Simulation summary

B2 NiAl, +1% uniaxial strain parallel to [111] / PBE / V/N: 12.2 Å^3/atom; vs observed: unstrained NiAl (Pm-3m): volume 11.96 Å³/atom (diffraction)
GeSi5 [I-4m2], -0.5% biaxial strain in the (110) plane / GFN1-xTB (tight binding) / strain-induced change in total energy: 0.451 meV atom⁻¹ / mean in-plane stress (negative in compression): -0.651 GPa
MgCu2-type CaAl2 / PET-OMat-S (machine-learned potential) / GH: 47.32 GPa / VRH Young's modulus: 109.8 GPa / stiffness matrix element C11: 108.1 GPa / stiffness matrix element C12: 26.83 GPa / stiffness matrix element C44: 52.38 GPa / Poisson's ratio (Voigt–Reuss–Hill average): 0.161; vs observed: Young's modulus 85.5 GPa (nanoindentation), C11 97 GPa
CdZn2SeTe2 [Cm], +2.4% biaxial strain in the (010) plane / PBEsol / directional harmonic mean hole mass ⟨1/mh*⟩⁻¹: 0.134 m_0 / strain-induced change in total energy: 9.104 meV atom⁻¹ / mean in-plane stress (negative in compression): 2.154 GPa
CuAlO2 [P4/mmm, no. 123] / PBE+D3(BJ) / average DOS within approximately ±0.2 eV of the Fermi level: 0.263 states/eV per atom / avg. Fermi velocity vF: 1.791 10⁵ m/s
AuSb2 [Fm-3m, no. 225] / r2SCAN / average DOS within approximately ±0.2 eV of the Fermi level: 0.338 states/eV per atom / avg. Fermi velocity vF: 11.25 10⁵ m/s
Si5Ge3Sn2 [R3m, no. 160], under an applied pressure of 1 GPa / GFN1-xTB (tight binding) / V/N: 24.0 Å^3/atom
WTiS2Se2 [P3m1, no. 156], under an applied pressure of 6 GPa / rev-vdW-DF2 / volume change: -9.520 %